{"formula": "eulytine (Bi4Si3O12)", "xc": "r²SCAN0", "volume per atom [Å³/atom]": 14, "experiment": "volume = 14.28 Å³/atom (diffraction)"}
{"formula": "antifluorite Rb2O", "xc": "PBE+D3", "lattice constant a [angstrom]": 6.759, "experiment": "a = 6.74 Å (fluorite, X-ray diffraction)"}
{"formula": "SrCu2O2", "sg": "I4_1/amd", "xc": "DFT (r2SCAN)", "theoretical smallest direct band-gap energy Eg,dir [eV]": 2.13, "experiment": "band gap = 3.3 eV (tetragonal, direct)"}
{"formula": "LiZnPO4", "sg": "Cc", "xc": "r²SCAN+rVV10", "static k value": 6}
{"formula": "A15 Nb3Ge", "sg": "Pm-3n", "xc": "r²SCAN+D3", "net magnetic moment μ [μ_B/atom]": 0.1}
{"formula": "MAX-phase V2GeC", "xc": "hybrid DFT (HSE06)", "lattice constant a [angstrom]": 2.992, "c [angstrom]": 11.830, "experiment": "a = 3, c = 12.25 Å (MAX phase)"}
{"formula": "Rb4Ge(P2Se6)2", "sg": "Pca2_1", "xc": "DFT (r2SCAN)", "energy required to separate the solid into free neutral atoms [eV per atom]": 3.08}
{"formula": "Ti2AlC MAX phase", "sg": "P6_3/mmc", "xc": "DFT (r2SCAN)", "lattice constant a [angstrom]": 3.055, "c [angstrom]": 13.717, "experiment": "a = 3.04 Å (Cr2AlC type)"}
{"formula": "UN", "sg": "Fm-3m", "xc": "r²SCAN-L", "U spin moment [μ_B]": 1.49, "experiment": "ordered moment = 0.75 μB (for U)"}
{"formula": "2-MnP4", "xc": "r²SCAN+D3", "net magnetic moment μ [μ_B/atom]": 0.0}
{"formula": "B2 ScPt", "sg": "Pm-3m", "xc": "r²SCAN+D3", "volume per atom [Å³/atom]": 17, "experiment": "volume = 17.45 Å³/atom (diffraction)"}
{"formula": "CsCl-type TmCd", "xc": "RPBE", "volume per atom [Å³/atom]": 26, "experiment": "volume = 24.21 Å³/atom (diffraction)"}
{"formula": "Hg3AsS4Br", "sg": "P63mc", "xc": "vdW-DF-cx", "theoretical band gap [eV]": 1.4, "experiment": "band gap = 2.43 eV (optical absorption)"}
{"formula": "hematite (Fe2O3)", "xc": "optB88-vdW", "bulk modulus K [GPa]": 175, "experiment": "bulk modulus = 225 GPa (corundum type (alpha), single crystal, single-crystal XRD compression)"}
{"formula": "zinc-blende BP", "xc": "AM05", "volume per atom [Å³/atom]": 12, "experiment": "volume = 11.68 Å³/atom (diffraction)"}
{"formula": "NaTl-type LiIn", "xc": "rev-vdW-DF2", "polycrystalline shear modulus G [GPa]": 9.42, "isotropic modulus of elasticity E [GPa]": 25.9, "effective isotropic Poisson ratio": 0.375, "elastic stiffness coefficient c11 [GPa]": 36.0, "elastic stiffness coefficient c12 [GPa]": 33.7, "elastic stiffness coefficient c13 [GPa]": 33.7, "experiment": "C11 = 56 GPa, C12 = 41.69 GPa (single crystal, 293 K, ultrasonic)"}